First-principles data

Calculations on rhombohedral fluorine (F) (space group R-3m) (at 4 GPa) with SevenNet-0+D3(BJ) (machine-learned potential) (remark: doubtful: it relaxed to a cell whose proportions differ from the given one's by over 8%) yield an atomic volume of 13.1 A^3/atom.
With DFT-PBEsol, we obtain for rhombohedral PrRbSe2 (space group R-3m) (at 2 GPa) a computed band gap E_g of 0.00 eV.
As measured, unstrained Ag3CuS2 (room-temperature tetragonal, I41/amd) has a band gap of 1.05 eV (powder, 300 K, diffuse reflectance). Calculations on Ag3CuS2 (space group I41/a) (-0.8% biaxial strain in the (001) plane) with DFT-HSE06 yield a computed direct band gap of 1.963 eV and a median photon energy of the optical transitions of 4.945 eV.
Calculations on tetragonal Ba2Ni3P8Pd (space group P-4m2) with DFT-PBEsol yield an atomic volume of 17.7 A^3/atom.
When BaTiO3 (tetragonal, P4mm) is measured, the band gap is 3.3 eV. With DFT-HSE06, we obtain for BaTiO3 (space group P3m1) a computed band gap E_g of 3.41 eV.
With DFT-HSE06, we obtain for Tl4MnSnF12 (space group R-3m) (at 8 GPa) a computed band gap E_g of 2.33 eV.
Calculations on ScNbBi (space group I4/mmm) (on the lattice of ScZrBi) with optPBE-vdW yield a density of states within about 0.2 eV of the Fermi energy of 0.826 states/eV per atom.
Calculations on tetragonal AlO2SY (space group P4mm) (-1.2% biaxial strain parallel to (001)) with DFT-HSE06 yield an atomic volume of 14.3 A^3/atom.
Calculations on triclinic C6H4ClBi3 (space group P-1) with HISS yield a computed direct band gap of 1.051 eV.
Calculations on orthorhombic CV2W (space group Cmcm) with DFT-r2SCAN yield a unit-cell parameter a of 3.024 angstrom, a cell parameter along the b axis of 8.668 angstrom, a cell parameter along the c axis of 6.900 angstrom, a density of 10.93 g/cc, a mean distance to the closest neighbouring atom of 2.209 angstrom and a distance from vanadium to the closest atom in its first coordination shell of 2.155 angstrom.
Calculations on OsIn2 (space group Fddd) with SOGGA11-X yield a computed direct band gap of 2.816 eV.
With DFT-r2SCAN, we obtain for triclinic AsIn3Se4Zn (space group P1) (P1 ordering, 44% unlike pairs) a ΔH_f of -0.66 eV atom⁻¹.